We ran MACE-MPA-0 (machine-learned potential) on lautite (CuAsS) and found that its volume is 20.1 Å³ per atom. Experiment gives it a volume of 19.37 Å³/atom (diffraction).
We ran GGA-PBE on W$_2$Nb in No. 69 and found that its volume is 16.7 Å³ per atom.
We ran GGA-PBE on rock-salt NaBr and found that its volume is 27.5 Å³ per atom. In experiments on it, the volume is 26.65 Å³/atom (305 K, diffraction).
We ran PET-OMat-S (machine-learned potential) on K2Cu2Cl3Br3 in Cm and found that its volume is 27.9 Å³ per atom.
We ran SevenNet-0 (machine-learned potential) on W$_2$CuLiNaO$_8$ in No. 1 and found that its volume is 12.1 Å³ per atom.
We ran LDA on RuSrBaO$_4$ in No. 107 and found that its volume is 13.8 Å³ per atom.
When ScCuSi in P-62m is calculated with GGA-PBEsol, the volume is 15.0 Å³ per atom.
When Cr$_3$InO$_4$Cl$_4$ in No. 42 is calculated with rev-vdW-DF2, the volume is 16.8 Å³ per atom.
When Li$_2$F in No. 164 is calculated with GGA-PBE, the volume is 12.3 Å³ per atom.
We ran PET-OMat-S (machine-learned potential) on Cs2BrI in P4/mmm and found that its volume is 46.7 Å³ per atom.
When FeVO4 in Cmcm is calculated with GGA-PBE (remark: not the ground state), the volume is 12.3 Å³ per atom. As measured, it has a volume of 11.86 Å³/atom (diffraction).
We ran GGA-PBEsol on Sc$_2$AgNaTe$_4$ in No. 123 and found that its volume is 25.4 Å³ per atom.
When AlB2P2As in P3m1 is calculated with SevenNet-l3i5 (machine-learned potential) (remark: doubtful: it relaxed to a cell whose proportions differ from the given one's by over 8%), the volume is 14.3 Å³ per atom.
When Pd4AsP3Br4 in P1 is calculated with GGA-PBE, the volume is 22.3 Å³ per atom.
When PdPt3 in Pm-3m is calculated with GGA-PBE, the volume is 15.5 Å³ per atom.
We ran MACE-MPA-0 (machine-learned potential) on Li2ClBr in P4/mmm and found that its volume is 19.2 Å³ per atom.
We ran GGA-PBE on GaBiO$_3$ in No. 155 and found that its volume is 13.4 Å³ per atom.
We ran GGA-PBE on Al$_5$In in No. 12 and found that its volume is 18.3 Å³ per atom.
We ran GGA-PBE on MoN in No. 194 and found that its volume is 10.1 Å³ per atom. Experimentally, MoN (P63mc) has a volume of 10.01 Å³/atom (diffraction).
We ran MEAM (force field) on hcp Ag in P63/mmc and found that its volume is 16.9 Å³ per atom. Experiment gives it a volume of 17.81 Å³/atom (diffraction).
We ran WC on ReCrO$_4$ in No. 215 and found that its volume is 13.6 Å³ per atom. In the lab, ReCrO4 (C2/m) shows a volume of 10.23 Å³/atom (diffraction).
When SnPbBr$_4$ in No. 12 is calculated with rev-vdW-DF2, the volume is 34.9 Å³ per atom.
When half-Heusler SnPtTi is calculated with MACE-MPA-0 (machine-learned potential), the volume is 20.1 Å³ per atom. In experiments on it, the volume is 19.48 Å³/atom (diffraction).
When Zr$_3$SiGe$_2$N$_8$ in No. 5 is calculated with PET-OMat-S+D3(BJ) (machine-learned potential), the volume is 12.4 Å³ per atom.